Simulation summary

HfU2 (space group P6/mmm) was studied in DFT (r2SCAN), where its volume equals 20.9 Å³ per atom.

Within r²SCAN+U, F17Mn6Rb5 (space group Immm) is found to have a volume of 16.1 Å³ per atom.

La2Sb3 (space group I-43d) was studied in DFT (PBE), where its volume equals 34.0 Å³ per atom.

Ag2AsO6Ru (space group P1) was studied in DFT (r2SCAN), where its volume equals 12.4 Å³ per atom.

Within DFT (PBE), ordered SnSe0.5S0.5 (space group Pmc2_1) is found to have a volume of 27.1 Å³ per atom.

Within r²SCAN+U, F7FeLi4 (space group F-43m) is found to have a volume of 11.8 Å³ per atom.

Cr2TiO6 (space group P21) was studied in r²SCAN+rVV10, where its volume equals 9.8 Å³ per atom.

Within DFT (PBE), AcTe2 (space group P4/nmm) is found to have a volume of 34.9 Å³ per atom.

Within DFT (r2SCAN), AgBiF4 (space group P4/mmm) is found to have a volume of 15.2 Å³ per atom.

Within DFT (r2SCAN), CsO8S2V (space group P-3) is found to have a volume of 15.3 Å³ per atom.

Within r²SCAN+rVV10, CaCs2SiTe4 (space group I-42m) is found to have a volume of 39.3 Å³ per atom.

Within DFT (r2SCAN), AgFe2O4 (space group P2/m) is found to have a volume of 12.8 Å³ per atom.

CdCrO3(SO4) (space group P-1) was studied in DFT (r2SCAN), where its volume equals 17.0 Å³ per atom.

Within DFT (r2SCAN), C4CdN4Pt (space group Immm) is found to have a volume of 18.2 Å³ per atom.

Within DFT (r2SCAN), KNi4Te2Se (space group P4/mmm) is found to have a volume of 20.1 Å³ per atom.

Cl3NaV (space group Pnma) was studied in r²SCAN+U, where its volume equals 21.2 Å³ per atom.

Experimentally, Cs3I9Mo2 (P63/mmc) has a volume of 40.18 Å³/atom (diffraction). Within r²SCAN+rVV10, Cs3I9Mo2 (space group R3m) is found to have a volume of 41.2 Å³ per atom.

BaGe3Pd (space group I4mm) was studied in DFT (r2SCAN), where its volume equals 21.8 Å³ per atom.

Within r²SCAN+rVV10, Se2SnSr (space group P2_1/c) is found to have a volume of 29.3 Å³ per atom.

NaZnAs (space group P4/nmm) was studied in r²SCANh, where its volume equals 20.1 Å³ per atom.

Cl5FMg3 (space group P31m) was studied in r²SCAN+rVV10, where its volume equals 21.0 Å³ per atom.

Fe2Ir2Al (space group I4/mmm) was studied in DFT (r2SCAN), where its volume equals 13.2 Å³ per atom.

Within DFT (r2SCAN), BaNi2GeP (space group P4/nmm) is found to have a volume of 19.4 Å³ per atom.

SbSe6Y3 (space group Pm) was studied in r²SCAN+rVV10, where its volume equals 28.7 Å³ per atom.

F3Rb (space group R-3m) was studied in DFT (r2SCAN), where its volume equals 24.2 Å³ per atom.

Within DFT (r2SCAN), Eu3Ir4Ge4 (space group I-43m) is found to have a volume of 20.4 Å³ per atom.

LuO6SbY2 (space group R3) was studied in hybrid DFT (HSE06), where its volume equals 14.6 Å³ per atom.

O23S6Sc4 (space group P1) was studied in DFT (r2SCAN), where its volume equals 14.8 Å³ per atom.

In experiments on Cl3CoCs (P63/mmc), the volume is 27.09 Å³/atom (diffraction). Within DFT (PBE), Cl3CoCs (space group P6_3/mmc) is found to have a volume of 28.2 Å³ per atom.

Within DFT (r2SCAN), MoFeBe (space group Cmcm) is found to have a volume of 11.5 Å³ per atom.

Within DFT (r2SCAN), C4TiVW2 (space group P-3m1) is found to have a volume of 9.9 Å³ per atom.

Within r²SCAN+U, Sr3V2P2O6 (space group C2/m) is found to have a volume of 16.6 Å³ per atom.